Computed values

α-quartz O2Si in #154
functional: DFT (PBE)
remark: without LO-TO splitting
highest zone-center phonon frequency: 1138 cm-1
observed: highest zone-centre phonon = 1157 cm⁻¹ (1.5 K, infrared reflectivity fit)

Co4LaP4Y in #12
functional: SevenNet-0 (machine-learned potential)
volume: 14.7 Å³/atom

scheelite O4SrW
functional: PET-OMAD-S (machine-learned potential)
lowest optical phonon at the zone centre (negative if imaginary): 64.87 cm⁻¹

CoGeNiSi in #4, +2% equibiaxial strain in (001)
functional: DFT (PBEsol)
volume: 11.8 Å³/atom